Within r²SCAN, Ti_Hf in trigonal Hf2NbC3 (No. 164) (sublattice concentration 1/8) is found to have a cell parameter a of 3.222 angstrom, a cell length c of 7.897 angstrom, an average distance from the dopant site to its 6 nearest neighbors of 2.256 angstrom and a relative change in mean atomic volume of -1.374 %.
Within optB88-vdW, a (001)-oriented surface of orthorhombic Ba3SiO (No. 62) (slab thickness = 7.4 Å) (remark: doubtful: it includes the strain energy of another functional's geometry) is found to have an E_surf of 0.69 J/m².
Within HSE, FrK2Au3Bi2 (R-3m) is found to have a ΔHf of -0.42 eV atom⁻¹.
Within HSE, a neutral In interstitial in Na3AuIn2 (Fd-3m) (24-atom cell, from the pure elements) (remark: doubtful: it includes the strain energy of another functional's geometry) is found to have an E_f of 0.77 eV.
The (100) surface of RuIr5 (Cmmm) (5.7 Å film) was studied in r²SCAN, where its avg. NN distance rNN equals 2.635 angstrom, its film thickness measured between the outermost atomic centers equals 3.684 angstrom and its minimum atomic pair distance r_min equals 2.620 angstrom.
Within GGA-PBEsol, In_Y in cubic SrY2O4 (No. 227) (sublattice concentration 1/8) is found to have a calculated largest spacing between adjacent energy levels near the Fermi level of 3.202 eV and a calculated E_LUMO − E_HOMO of 3.202 eV. Experiment gives undoped SrY2O4 (Pnma) a band gap of 6.1 eV (vacuum-ultraviolet reflectance).
hexagonal WC (P-6m2) was studied in GGA-PBEsol, where its DOS near EF (about ±0.4 eV) equals 0.162 states/eV per atom.
Within HSE03, Au_Pd (site 1 of 4) in tetragonal NbPd9Ag2 (No. 123) (sublattice concentration 1/18) is found to have a DOS near EF (about ±0.4 eV) of 0.565 states/eV per atom.
The (010) surface of Ag2Al (P21/m) (10.4 Å film) was studied in r2SCAN+SOC (remark: doubtful: it includes the strain energy of another functional's geometry), where its E_surf equals 1.05 J/m².
Within HSEsol, a free-standing 2D crystal of triclinic ZrSe2Br2 (No. 2) (2L) is found to have a valence band maximum below the vacuum level of 6.39 eV.
A neutral Ru vacancy (site 4 of 4) in TaRu2RhAl2 (P4mm) (48-atom cell) was studied in r²SCAN, where its mean outward relaxation of the nearest neighbours around the defect equals 0.015 angstrom and its maximum host-atom displacement equals 0.056 angstrom.
trigonal LaPbSbO6 (No. 149) was studied in HISS (remark: doubtful), where its hole conductivity effective mass (directional harmonic mean) equals 2.130 m_0.
rhombohedral CaMgP2Se6 (No. 146) was studied in rev-vdW-DF2, where its volume equals 25.3 Å³ per atom.
Cs2AgCuBr3Cl3 (Fmm2) was studied in GGA-PBEsol, where its ΔHf equals -1.13 eV atom⁻¹.
Within r²SCAN, cubic Ca3MgF8 (No. 221) (remark: doubtful: the cell and its end members may not have kept one structure) is found to have an excess enthalpy over a mechanical mixture of Fm-3m CaF2 and Fm-3m MgF2 of 36.25 meV/atom.
The (110) surface of RuRhAl2 (Fm-3m) (4.2 Å film) was studied in MACE-MPA-0 (machine-learned potential), where its E_surf equals 2.24 J/m².
Cd5ZnS4TeSe (Pm) was studied in r²SCAN, where its hole conductivity effective mass (directional harmonic mean) equals 0.380 m_0 and its excess enthalpy over a mechanical mixture of Pmm2 Cd5ZnS4Se2 and Pmm2 Cd5ZnS4Te2 equals 0.837 meV/atom.
Within HSE, neutral V_Ge (site 2 of 6) in trigonal PbSi5Ge6 (No. 156) (periodic cell with 36 atoms) is found to have a DOS near EF (about ±0.4 eV) of 0.151 states/eV per atom.
Ba4Ga6Al8SiGe (I-42m) was studied in r²SCAN, where its ΔHf equals -0.40 eV atom⁻¹.
La substituting for Nb in Nb3Au (Pm-3n) (16.7% La) was studied in HSE, where its DOS near EF (about ±0.4 eV) equals 0.706 states/eV per atom.
A free-standing 2D crystal of orthorhombic GaAlS3 (No. 36) (layer number N = 1) was studied in HSEsol, where its electron effective mass m* equals 0.32 m_0.
A (11-20)-oriented surface of rhombohedral ZnGaAsS (No. 160) (slab thickness = 5.9 Å) was studied in GGA-PBEsol, where its E_surf equals 0.62 J/m².
Within r²SCAN, a (010)-oriented surface of monoclinic CaGa4 (No. 12) (slab thickness = 12.1 Å) is found to have an avg. NN distance rNN of 2.619 angstrom, a film thickness measured between the outermost atomic centers of 11.65 angstrom and a minimum atomic pair distance r_min of 2.411 angstrom.
Within rSCAN, orthorhombic KNaTaNbO6 (No. 47) (remark: doubtful: it includes the strain energy of another functional's geometry) is found to have a ΔHf of -2.79 eV atom⁻¹.
A neutral La vacancy in LaF2I (R-3m) (32-atom cell) was studied in LDA (remark: doubtful), where its total spin moment ms of the cell equals 0.000 μ_B and its largest atomic spin magnetic moment equals 0.000 μ_B.
Within vdW-DF2, As_N in orthorhombic NiCN2 (No. 63) (sublattice concentration 1/16) is found to have a total spin moment ms of the cell of 0.002 μ_B and a largest atomic spin magnetic moment of 1.209 μ_B.
Within LDA+SOC, cubic Cs2MoBr6 (No. 225) is found to have a DOS near EF (about ±0.4 eV) of 0.438 states/eV per atom, a largest atomic spin magnetic moment of 1.623 μ_B and a magnitude of the largest atomic orbital magnetic moment of 0.190 μ_B.
cubic HfS2 (No. 227) was studied in M06-HF, where its calculated electronic band gap equals 5.84 eV. As measured, HfS2 (C6) has a band gap of 1.96 eV (indirect).
Within LDA, a (100)-oriented surface of monoclinic HfO2 (No. 12) (slab thickness = 10.3 Å) is found to have a valence band maximum below the vacuum level of 7.26 eV.
Within HSE12s, TiRh3In2 (P4/mmm) is found to have a volume of 15.7 Å³ per atom.
tetragonal Hf5Te4 (No. 87) was studied in HSE03, where its DOS near EF (about ±0.2 eV) equals 0.520 states/eV per atom.
Within r²SCAN, triclinic Ni8PdAuSn2 (No. 2) is found to have a DOS near EF (about ±0.4 eV) of 1.268 states/eV per atom and an excess enthalpy over a mechanical mixture of C2/m Ni4AuSn and C2/m Ni4PdSn of 1.627 meV/atom.